ScZnAlO4 in Imma, neutral Sc-on-Al antisite defect (ScAl), supercell of 28 atoms
functional: DFT (LDA)
average outward breathing displacement of the defect's nearest neighbours: 0.129 Å
maximum change in position of a host atom: 0.163 Å

chalcopyrite cadmium germanium diphosphide (110) surface in I-42d, 8.1 Å slab
functional: DFT (r2SCAN)
CBM depth below vacuum: 4.44 eV
experimental value: CdGeP2 (chalcopyrite, I-42d): electron affinity 3.98 eV

Sn4SSe2Te in Pmmm
functional: DFT (LDA)
formation energy: -0.36 eV per atom

niobium hemicarbide, (10-10) thin film, ~8 Å thick, outermost Nb replaced by Mo
functional: RPBE
calculated bandgap energy: 0.00 eV

MgZnTe2 in R3m, (11-20) surface, 6.6 Å film
functional: PBEsol+D3
E_vac − E_VBM: 5.40 eV

C54 titanium digermanide
functional: DFT (PBEsol)
atomic volume: 15.5 Å³ per atom
experimental value: volume 15.97 Å³/atom (diffraction)

HfSnMoS6, sheet
functional: DFT (PBEsol)
remark: doubtful: the gap is so narrow that the bands may be inverted
me*: 0.41 m₀

AuAlSe2 in Pmn21, ultrathin sheet, 4 layers thick
functional: HSE06@PBE
calculated bandgap energy: 1.05 eV

CaAg (001) surface in Cmcm, 18.3 Å slab
functional: DFT (LDA)
workfunction: 3.29 eV

InGaN2 in Cm, (010) surface, 6.7 Å film
functional: vdW-DF2
remark: doubtful: it includes the strain energy of another functional's geometry
specific surface energy: 1.36 J m-2

ordered Sn0.875Si0.125 in P3m1, neutral vacant Si site (VSi), supercell of 32 atoms, under silicon-rich conditions
functional: DFT (r2SCAN)
remark: doubtful
formation enthalpy: 0.87 eV

HfSiC2 in P3m1, (11-20) surface, 6.7 Å film
functional: DFT (PBE)
specific surface energy: 1.53 J m-2